First-principles data

formula & symmetry & system & measured & functional & result \\
\hline
Au2 Ga1 Mg1 & P63/mmc & - & volume = 17.91 Å³/atom (297 K, diffraction) & PET-OMat-S (machine-learned potential) & atomic volume 18.7 A^3/atom \\
Au1 Pd2 Y2 & P4/mbm & - & - & PET-OMAD-S (machine-learned potential) & G_VRH 32.03 GPa; E_VRH 86.71 GPa; second-order elastic constant C11 132.6 GPa; second-order elastic constant C12 90.11 GPa; second-order elastic constant C13 79.41 GPa; second-order elastic constant C33 127.5 GPa \\
Al4 Co1 Ir1 Ni2 & I4mm & neutral Al-on-Ir antisite defect (Al_Ir), supercell of 32 atoms & - & DFT-LDA & density of states within about 0.4 eV of the Fermi energy 0.474 states/eV per atom \\
Ga1 I5 Na4 & C2/m & (100) face, d_slab = 6.6 Å & - & PET-MAD-S 1.6 (machine-learned potential) & γ_surf 0.34 J m-2 \\